1. Sb2S3 (antimony trisulfide) in C2/m, monoclinic, -3% uniaxial strain along [100]: PBE+D3(BJ) V/N 23.6 Å³ per atom; vs experiment: unstrained Sb2S3 (Pnma): volume = 24.25 Å³/atom (173 K, diffraction)
2. Cu3TeS3Cl in R3m, rhombohedral, -0.5% biaxial strain in the (11-20) plane: DFT-PBE (remark: doubtful) static k value 13.6
3. Ge3Si3N8 in Pm, +0.75% biaxial strain in the (001) plane: DFT-PBEsol hole eff. mass (directional harmonic avg.) 1.211 mₑ, E(ε) − E(0) 1.527 meV per atom, half-trace of the in-plane stress tensor (compression negative) 2.951 GPa
4. SnSi2O6 in C222, orthorhombic, +1.6% biaxial strain in the (001) plane: rigid-ion Morse (force field) V/N 17.0 Å³ per atom